Simulation summary

| Crystal | Space group | System | lab value | Functional | Remark | Result |
|---|---|---|---|---|---|---|
| NbCuO3 | R3c | - | NbCuO3 (C2/m): volume = 13.54 Å³/atom (diffraction) | r²SCAN+U | - | volume 11 Å³ per atom |
| AlCuSeS | I212121 | - | - | r²SCAN with spin-orbit coupling | - | spin splitting at the conduction edge in r2SCAN 0.000 meV; linear coefficient of the conduction edge's spin splitting in r2SCAN 0.03 eV Å; share of Rashba's pattern in the conduction edge's spins in r2SCAN 0.00 %; valley splitting of the valence edge in r2SCAN 0.000 meV |
| Cd3TeSe2 | Fdd2 | - | - | G0W0 from r²SCAN | - | complexity factor of the electrons by G0W0 0.9; electron mass by G0W0, in the lightest direction 0.11 mₑ; electron mass by G0W0, in the heaviest direction 0.11 mₑ; assured complexity factor of the electrons by G0W0 0.9; assured density-of-states mass of the electrons by G0W0 0.11 mₑ |
| Sb2Te3 | Pnma | - | - | phonons at Γ and the response to a field (r²SCAN+rVV10) | - | static permittivity, as AMSET was given it 97.1; polar phonon's effective energy 15 meV |
| Pb3La7O2 | Cmmm | - | - | the Boltzmann equation for a metal (r²SCAN, scaled by Ziman's formula, with PBEsol's spin-orbit correction) | - | phonon-limited resistivity at 77 K by Ziman's formula in r2SCAN, with any correction for spin-orbit coupling 14.96 μΩ cm |
| ordered Ta0.5Nb0.5ON | P21 | - | - | DFT (r2SCAN) | - | electronic permittivity by r2SCAN 8.65 |
| TlZr3S | Pm-3m | - | - | DFT (r2SCAN) | - | volume 22 Å³ per atom |
| CoSmSi | P4/nmm | - | - | DFT (r2SCAN) | 4f moments left out | largest atomic moment 0.90 μB; magnetisation 0.00 T; size of the spin polarisation at Fermi level 0.00 %; lead of parallel spins over the best other order -13 meV per magnetic atom |
| InSiS3 | R-3 | - | - | DFT (r2SCAN) | - | electronic permittivity by r2SCAN 6.27 |
| Gd2Ti2O5Te2 | I4/mmm | (001) surface | - | DFT (r2SCAN) | - | surface energy 0.1 J/m² |
| BaB2S4 | Cc | - | - | r²SCANh | - | net moment 0.0 μB per atom |
| TaFeMn2O6 | R3 | - | - | r²SCAN+U, with HSE06's ε∞ | - | highest vibration at Γ, with the longitudinal shift 789 cm⁻¹; largest principal refractive index 2.27 |